DFT results

In the lab, LaB3O6 (C2/c) shows a volume of 10.60 Å³/atom (diffraction). r2SCAN meta-GGA gives LaB3O6 [C2/c] a volume of 10.6 Å³/atom.
As measured, BaHf(BO3)2 (R3c) has a volume of 13.00 Å³/atom (295 K, diffraction). r2SCAN meta-GGA gives BaHf(BO₃)₂ [R3̄c] a volume of 13.0 Å³/atom.